DFT results

Calculations on CrNb3C4 (No. 221) with HSE06 (remark: without LO-TO splitting) yield a highest phonon wavenumber at q = 0 (without LO–TO splitting) of 631 cm^-1.
Calculations on NiCuPb2 (P-3m1) (on the lattice of NiCuSb2) with GGA-PBEsol (remark: without LO-TO splitting) yield a highest phonon wavenumber at q = 0 (without LO–TO splitting) of 238 cm^-1.
Calculations on L12 GaFe3 ([001], [110] shear strain component = +1.5%) with PET-OMat-S (machine-learned potential) (remark: without LO-TO splitting) yield a highest phonon wavenumber at q = 0 (without LO–TO splitting) of 279 cm^-1.
With GGA-PBEsol, we obtain for BiInVF6 (No. 143) (remark: without LO-TO splitting) a highest phonon wavenumber at q = 0 (without LO–TO splitting) of 394 cm^-1.
With PET-MAD-S 1.6 (machine-learned potential), we obtain for GaAgZr2 (No. 25) (remark: doubtful; without LO-TO splitting) a highest phonon wavenumber at q = 0 (without LO–TO splitting) of 214 cm^-1.
With HSE06, we obtain for Hf3Ag (P4/mmm) (remark: without LO-TO splitting) a highest phonon wavenumber at q = 0 (without LO–TO splitting) of 150 cm^-1.
Calculations on LaCoP (I41md) (+1.6% biaxial strain in the (001) plane, other dimensions held) with PET-OMat-S (machine-learned potential) (remark: without LO-TO splitting) yield a highest phonon wavenumber at q = 0 (without LO–TO splitting) of 307 cm^-1.
With GGA-PBEsol, we obtain for Ta2ZrC (No. 65) ((001) plane strained biaxially by +2%) (remark: without LO-TO splitting) a highest phonon wavenumber at q = 0 (without LO–TO splitting) of 745 cm^-1.
Calculations on VTiHfN3 (No. 156) ((0001) plane strained biaxially by -1.6%) with GGA-PBEsol (remark: without LO-TO splitting) yield a highest phonon wavenumber at q = 0 (without LO–TO splitting) of 604 cm^-1.
Calculations on SnInCu (No. 131) with PET-OMat-S (machine-learned potential) (remark: without LO-TO splitting) yield a highest phonon wavenumber at q = 0 (without LO–TO splitting) of 152 cm^-1.
Calculations on PtK2Cl4 (No. 123) with GGA-PBEsol (remark: without LO-TO splitting) yield a highest phonon wavenumber at q = 0 (without LO–TO splitting) of 335 cm^-1. Experimentally, PtK2Cl4 (P4/mmm) has a highest zone-centre phonon of 333 cm⁻¹ (powder, Raman).
With r²SCAN, we obtain for ZrAl2 (P6/mmm) (-4.5% uniaxial strain along [1-100], other dimensions held) (remark: without LO-TO splitting) a highest phonon wavenumber at q = 0 (without LO–TO splitting) of 468 cm^-1.
Calculations on La2EuCaMg2 (I4/mmm) with GGA-PBEsol (remark: without LO-TO splitting) yield a highest phonon wavenumber at q = 0 (without LO–TO splitting) of 205 cm^-1.
With r²SCAN, we obtain for β-Ga2O3 (ε_[010] = +2%, uniaxial) (remark: without LO-TO splitting) a highest phonon wavenumber at q = 0 (without LO–TO splitting) of 756 cm^-1. In experiments on unstrained Ga2O3 (monoclinic beta, C2/m), the highest zone-centre phonon is 766.9 cm⁻¹ (single crystal, 293 K, polarized micro-Raman).
Calculations on AlZnAu2Mg (No. 156) with SevenNet-0 (machine-learned potential) (remark: without LO-TO splitting) yield a highest phonon wavenumber at q = 0 (without LO–TO splitting) of 265 cm^-1.
With GGA-PBEsol, we obtain for MgSiO3 (No. 155) (remark: without LO-TO splitting) a highest phonon wavenumber at q = 0 (without LO–TO splitting) of 817 cm^-1. When MgSiO3 (R-3) is measured, the highest zone-centre phonon is 802 cm⁻¹ (powder, 293 K, Raman spectroscopy).
With SevenNet-0 (machine-learned potential), we obtain for Na2Cu2ZrS4 (C2/m) (remark: without LO-TO splitting) a highest phonon wavenumber at q = 0 (without LO–TO splitting) of 303 cm^-1.
Calculations on MoMnTa8 (No. 2) (under an applied pressure of 10 GPa) with r²SCAN (remark: without LO-TO splitting) yield a highest phonon wavenumber at q = 0 (without LO–TO splitting) of 261 cm^-1.
With r²SCAN, we obtain for IrLiRb2I6 (No. 164) (under an applied pressure of 2 GPa) (remark: doubtful: two programs disagree under PBEsol; without LO-TO splitting) a highest phonon wavenumber at q = 0 (without LO–TO splitting) of 273 cm^-1.
With GGA-PBEsol, we obtain for RbCsGeBr4 (No. 107) (ε_biax = +2% in the (110) plane, all other strains zero) (remark: without LO-TO splitting) a highest phonon wavenumber at q = 0 (without LO–TO splitting) of 123 cm^-1.
Calculations on SrLa2SnO6 (R-3) with GGA-PBEsol (remark: without LO-TO splitting) yield a highest phonon wavenumber at q = 0 (without LO–TO splitting) of 604 cm^-1.
With r2SCAN+D3(BJ), we obtain for ReNb2ZrS8 (No. 156) ((0001) plane strained biaxially by +1.6%) (remark: without LO-TO splitting) a highest phonon wavenumber at q = 0 (without LO–TO splitting) of 408 cm^-1.
With r2SCAN+D3(BJ), we obtain for orthorhombic V2O5 (No. 59) ((100) plane strained biaxially by +1.5%) (remark: without LO-TO splitting) a highest phonon wavenumber at q = 0 (without LO–TO splitting) of 1049 cm^-1. When unstrained V2O5 (layered V2O5 (PDF 41-1426), Pmmn) is measured, the highest zone-centre phonon is 996 cm⁻¹ (powder, operando Raman spectroscopy).
With PET-OMat-S+D3(BJ) (machine-learned potential), we obtain for monoclinic Ag2CO3 (remark: without LO-TO splitting) a highest phonon wavenumber at q = 0 (without LO–TO splitting) of 1482 cm^-1.